Simulation summary

GFN1-xTB (tight binding) gives NbW3S8 [Imm2] (-3% biaxial strain in the (010) plane) a calculated band gap Eg of 0.0 eV.
HSE06 gives Ba2SnPbO6 [P4/mmm] (P4/mmm order with 67% unlike pairs) a calculated band gap Eg of 0.6 eV.
HSE06@PBE predicts that In2AlP2As [P3m1] has a calculated band gap Eg of 1.4 eV.
WC predicts that MgCuP [Pnma] (+3% shear strain between [100] and [001]) has a calculated band gap Eg of 0.0 eV.
PBE+D3(BJ) gives InNbS4 [P-6m2] (+1.6% biaxial strain in the (0001) plane) a calculated band gap Eg of 0.0 eV.
vdW-DF-cx predicts that CoPSe3 [R-3] has a calculated band gap Eg of 0.0 eV.
SCAN predicts that NaTlZn2F6 [Pmm2] (at 7.5 GPa) has a calculated band gap Eg of 4.5 eV.
r²SCAN predicts that Mg5Se4Te [I-4m2] has a calculated band gap Eg of 2.5 eV.
GLLB-SC gives Pb3ZrTi2O9 [Pmm2] (+1% biaxial strain in the (001) plane) a calculated band gap Eg of 3.7 eV.
PBE0 gives thorium dioxide [Fm-3m] a calculated band gap Eg of 6.9 eV. In the lab, it shows a band gap of 5.4 eV (fluorite (cubic), single crystal, spectroscopic ellipsometry).
LDA predicts that FeNi3B2 [Fmm2] (remark: not the ground state) has a calculated band gap Eg of 0.0 eV.
PBE gives TaNb3Sb4 [Cm] a calculated band gap Eg of 0.0 eV.